First-principles data

Compound & Space group & Case & Functional & Remark & Result & measured \\
\hline
LaCoZn & P-6m2 & on the lattice of LaIrZn & LAK & doubtful: the cells may be in different spin or electronic states, so their differences needn't come from the stated change & magnetization M 0.37 μ_B/atom & - \\
Ge3Si5 & P-4m2 & +2.4% biaxial strain in the (110) plane & PBEsol & - & strain component in the direction normal to (110) -1.864 % & - \\
MgCdZn$_{2}$S$_{4}$ & R3m & - & mBJ & - & direction-averaged hole mass m$_{h}$ (harmonic mean) 0.783 m_0 & - \\
barium monoxide & P6$_{3}$/mmc & input structure: wurtzite (B4) & HSE06 & - & calculated E$_{g}$^dir 3.507 eV & BaO (NaCl type, Fm-3m): smallest direct gap 3.98 eV (single crystal, 2 K, direct gap at X point) \\
Ca2CdZnSe4 & Amm2 & - & r2SCAN & without LO-TO splitting & maximum zone-center phonon frequency (no LO-TO splitting) 237 1/cm & - \\
In$_{5}$SnSb$_{3}$Te & P1 & - & PBEsol & - & minimum optical phonon frequency ω$_{min}$ at the Γ point (imaginary modes negative) 44.05 1/cm & - \\
Hg$_{3}$SbS$_{4}$ & P-43m & - & HSE06 & - & volume 28.2 Å³/atom & - \\
MnCoNiMg & F-43m & - & r2SCAN & - & N(E) within ~0.2 eV of E$_{F}$ 0.772 states/eV per atom; Fermi velocity averaged over the Fermi surface 2.516 10⁵ m/s; spin polarization near the Fermi level -35.22 %; maximum spin magnetic moment on a single atom 3.443 μB & - \\
CdHgZn$_{2}$Se$_{4}$ & P3m1 & at 2 GPa & DD-r2SCANH & - & calculated E$_{g}$^dir 1.406 eV & - \\
KCuC$_{2}$ & P4/mmm & - & HSE06 & - & volume 23.2 Å³/atom & KCuC2 (P42/mmc): volume 22.92 Å³/atom (diffraction) \\
Ti$_{2}$MoPd & P4/mmm & - & PBEsol & - & electron-phonon resistivity at 300 K 21.4 micro-ohm cm & - \\
lutetium oxysulfide & P-3m1 & - & MACE-MPA-0 (machine-learned potential) & - & formation energy per atom -3.36 eV/atom & - \\